{"compound": "monoclinic Ca₆SeTeS₄", "space_group": "C2, no. 5", "method": "DFT-r2SCAN", "atomic volume [A^3/atom]": 25.1}
{"compound": "monoclinic Zn₃Al", "space_group": "C2/m, no. 12", "system": "+2% equibiaxial strain in (010)", "method": "optB88-vdW", "remark": "doubtful: the k-mesh, or the interpolation on it, may be too coarse", "atomic volume [A^3/atom]": 15.4}
{"compound": "GeAs", "space_group": "I4mm", "method": "DFT-HSE06", "atomic volume [A^3/atom]": 20.2}
{"compound": "tetragonal Cs₂KMoBrF₅", "space_group": "I4mm, no. 107", "system": "+3% equibiaxial strain in (001)", "method": "GAM", "atomic volume [A^3/atom]": 25.9}
{"compound": "hexagonal YAlGa", "space_group": "P6̄m2, no. 187", "method": "PET-OMat-S (machine-learned potential)", "atomic volume [A^3/atom]": 20.8}
{"compound": "monoclinic InAlSe₃", "space_group": "C2/m, no. 12", "system": "at a pressure of 6 GPa", "method": "HSE06+D3(BJ)", "atomic volume [A^3/atom]": 22.3}
{"compound": "tetragonal V₂Cr₃", "space_group": "I4/mmm, no. 139", "system": "-1% equibiaxial strain in (110)", "method": "MS0", "atomic volume [A^3/atom]": 11.8}
{"compound": "orthorhombic TaNbMo₂P₄", "space_group": "Pmm2, no. 25", "method": "DFT-HSE06", "atomic volume [A^3/atom]": 14.8}
{"compound": "triclinic AgGeSiAs₃", "space_group": "P1, no. 1", "method": "DFT-r2SCAN", "atomic volume [A^3/atom]": 23.1}
{"compound": "monoclinic YVOSe₂", "space_group": "C2/m, no. 12", "method": "r2SCAN+D3(BJ)", "atomic volume [A^3/atom]": 17.7}
{"compound": "trigonal ordered Sn₀.₂₅Si₀.₇₅", "space_group": "P3̄m1, no. 164", "system": "+1.5% [0001] uniaxial strain", "method": "DFT-PBEsol", "atomic volume [A^3/atom]": 23.5}
{"compound": "monoclinic Bi₇SbSe₁₂", "space_group": "Pm, no. 6", "method": "PET-OMat-S+D3(BJ) (machine-learned potential)", "atomic volume [A^3/atom]": 27.2}
{"compound": "NaAgLiRhH6", "space_group": "P3m1", "method": "OFR2", "atomic volume [A^3/atom]": 11.3}
{"compound": "tetragonal CsLiCdSe₂", "space_group": "I4̄m2, no. 119", "method": "SOGGA", "atomic volume [A^3/atom]": 27.1}
{"compound": "orthorhombic RbHS", "space_group": "Cmcm, no. 63", "system": "at a pressure of 3 GPa", "method": "PET-OMat-S+D3(BJ) (machine-learned potential)", "atomic volume [A^3/atom]": 20.7}
{"compound": "cubic Ca₂AuGa", "space_group": "Fm3̄m, no. 225", "method": "PBEsol+D3", "atomic volume [A^3/atom]": 22.7}
{"compound": "CsCl-type RuAl", "system": "+0.75% equibiaxial strain in (110)", "method": "DFT-PBEsol", "atomic volume [A^3/atom]": 13.3, "experimental value": "unstrained RuAl (Pm-3m): volume 13.39 Å³/atom (diffraction)"}
{"compound": "BaCaN4", "space_group": "C2", "system": "-2% biaxial strain in the (001) plane", "method": "DFT-r2SCAN", "atomic volume [A^3/atom]": 15.2}
{"compound": "orthorhombic ordered In₀.₄Al₀.₆Sb", "space_group": "Imm2, no. 44", "method": "PET-MAD-S 1.6 (machine-learned potential)", "atomic volume [A^3/atom]": 31.6}
{"compound": "ScAuSe2", "space_group": "R3m", "method": "DFT-r2SCAN", "atomic volume [A^3/atom]": 23.5}
{"compound": "monoclinic Ta₃Mo₂WB₆", "space_group": "C2, no. 5", "method": "MS0", "atomic volume [A^3/atom]": 10.6}
{"compound": "TaMnIrTl", "space_group": "F-43m", "method": "DFT-r2SCAN", "atomic volume [A^3/atom]": 15.9}
{"compound": "Ru4RhPt", "space_group": "P-6m2", "method": "PET-MAD-S 1.6 (machine-learned potential)", "atomic volume [A^3/atom]": 13.9}
{"compound": "wurtzite InP", "space_group": "P6₃mc, no. 186", "system": "+0.5% [11̄00] uniaxial strain", "method": "GFN1-xTB (tight binding)", "atomic volume [A^3/atom]": 26.8, "experimental value": "unstrained InP (F-43m): volume 25.03 Å³/atom (diffraction)"}
{"compound": "monoclinic BiAsTe₃", "space_group": "Cm, no. 8", "method": "r2SCAN+D3(BJ)", "atomic volume [A^3/atom]": 32.6}
{"compound": "monoclinic KHO", "space_group": "P2₁, no. 4", "method": "DFT-r2SCAN", "atomic volume [A^3/atom]": 13.6, "experimental value": "KHO (P21/c): volume 14.04 Å³/atom (diffraction)"}
{"compound": "trigonal NaLi₂LaP₂", "space_group": "P3̄m1, no. 164", "method": "DFT (LDA)", "atomic volume [A^3/atom]": 18.1}
{"compound": "rhombohedral CaCd₃ZnTe₅", "space_group": "R3m, no. 160", "method": "DFT-r2SCAN", "atomic volume [A^3/atom]": 35.5}
{"compound": "Tl2HSeBr", "space_group": "P21/m", "system": "-1.2% biaxial strain in the (001) plane", "method": "DFT-r2SCAN", "atomic volume [A^3/atom]": 28.0}
{"compound": "monoclinic Ta₂NbOs₃Rh₆", "space_group": "C2/m, no. 12", "method": "DFT-HSE06", "atomic volume [A^3/atom]": 14.4}
{"compound": "hexagonal BaFI", "space_group": "P6̄m2, no. 187", "method": "PET-OMAD-S (machine-learned potential)", "atomic volume [A^3/atom]": 29.1, "experimental value": "BaFI (P4/nmm): volume 28.74 Å³/atom (diffraction)"}
{"compound": "tetragonal RuRh₃", "space_group": "I4/mmm, no. 139", "method": "DFT-r2SCAN", "atomic volume [A^3/atom]": 13.7}